formula; symmetry; case; method; remark; result; measured
4H-silicon carbide; -; +3% isotropic strain within the (0001) plane; HSE06@PBE; -; computed band gap 2.93 eV; unstrained SiC (4H, P63mc): band gap 3.2 eV (300 K)
trigonal TaMo2CrN4; P3m1; -; r2SCAN meta-GGA; doubtful; density of states within about 0.2 eV of the Fermi level 0.397 states/eV per atom; -
orthorhombic In2AlN3; Cmc21; +1.5% isotropic strain within the (100) plane; HSE06@PBE; -; computed smallest direct gap 1.532 eV; -
monoclinic Cu2InGaO4; C2/m; external pressure of 7.5 GPa; AM05; -; mean electron effective mass 0.47 electron masses; -
trigonal SnHfSSe3; P3m1; -; PET-MAD-S 1.6+D3(BJ) (machine-learned potential); -; bulk modulus 37 GPa; -
cubic La2RuAlO6; Fm-3m; -; DFT-LDA; -; formation energy -3.05 eV per atom; -
zinc-blende cadmium selenide; -; -; AM05; -; volume 29.0 Å³ per atom; CdSe (P63mc): volume 28.05 Å³/atom (diffraction)
cubic lead zirconium oxide; -; -; r2SCAN meta-GGA; without LO-TO splitting; highest zone-center phonon frequency 546 cm⁻¹; -